First-principles data

## NiRu3Si8 (space group Pm-3m)
RPBE results
volume: 15.0 Å³ per atom

## rock-salt ClLi (space group Fm-3m)
PW91 results
volume: 17.1 Å³ per atom
measured: volume = 17.00 Å³/atom (diffraction)

## wurtzite AlP (space group P6_3mc)
PBEsol results
volume: 20.8 Å³ per atom

## AlO7ScSi2 (space group C2)
PBEsol results
volume: 10.5 Å³ per atom